Relaxed structures from a DFT study of Sb on Y's site in Y2O3 (Ia-3)

They can include metastable forms and reference structures, such as a clean host or a free molecule. Learned potentials proposed many of the starting structures, and made any amorphous part.

A periodic cell (O48SbY31, charge -1, atomic moments summing to 0.6 μB), relaxed in r2SCAN:
80
Lattice="0 0 -10.6087 0 10.6087 0 10.6087 0 0" pbc="T T T"
Y 2.681 8.259 -10.595
O 3.801 1.367 -9.58
O 6.778 3.93 -9.569
O 1.505 6.634 -9.569
O 9.031 9.174 -9.397
O 9.414 1.555 -9.203
O 1.039 3.792 -9.244
O 6.349 6.791 -9.236
O 4.292 9.113 -9.229
O 6.644 1.042 -9.114
O 3.922 4.25 -9.131
O 9.229 6.312 -9.125
O 1.42 9.402 -9.05
Y 5.29 2.64 -8.311
Y 10.593 7.927 -8.271
Y 2.308 5.281 -7.971
Y 7.61 5.292 -7.969
Y 2.976 10.592 -7.982
Y 8.267 0.015 -7.937
Y 10.601 2.628 -7.643
Y 5.315 7.954 -7.614
O 1.375 1.031 -6.818
O 9.231 4.257 -6.805
O 3.933 6.335 -6.812
O 6.675 9.556 -6.782
O 4.259 1.48 -6.697
O 6.344 3.799 -6.686
O 1.05 6.768 -6.68
O 9.568 9.103 -6.644
O 1.489 3.912 -6.361
O 6.807 6.673 -6.35
O 3.815 9.222 -6.353
O 9.121 1.381 -6.329
Y 2.649 2.299 -5.329
Y 7.963 2.997 -5.304
Y 0.003 5.299 -5.311
Y 5.308 5.299 -5.311
Y 2.65 7.601 -5.319
Y 7.966 8.3 -5.295
Y 0.003 10.603 -5.312
Y 5.308 10.603 -5.311
O 6.8 1.374 -4.27
O 3.808 3.925 -4.275
O 9.123 6.684 -4.266
O 1.494 9.22 -4.3
O 1.05 1.497 -3.977
O 9.565 3.829 -3.944
O 4.269 6.798 -3.937
O 6.354 9.114 -3.926
O 3.939 1.041 -3.842
O 6.682 4.26 -3.812
O 1.383 6.34 -3.82
O 9.237 9.571 -3.812
Y 5.301 2.641 -3.009
Y 0.01 7.972 -2.981
Y 3.005 5.307 -2.656
Y 8.308 5.316 -2.653
Y 2.346 10.583 -2.683
Y 7.64 0.001 -2.638
Y 0.024 2.674 -2.352
Y 5.324 7.958 -2.311
O 9.183 1.213 -1.588
O 1.39 4.283 -1.498
O 6.693 6.345 -1.496
O 3.975 9.561 -1.507
O 6.321 1.486 -1.39
O 4.266 3.807 -1.388
O 9.58 6.799 -1.382
O 1.225 9.017 -1.44
O 1.568 1.411 -1.208
O 9.111 3.966 -1.051
O 3.838 6.667 -1.054
O 6.807 9.229 -1.039
Y 7.935 2.339 -0.027
Y 2.637 2.967 -0.019
Y 0.003 5.299 -0.007
Y 5.309 5.3 -0.007
Y 7.981 7.63 -0.001
Y 5.307 10.603 -0.007
Sb 10.592 10.589 -0.022
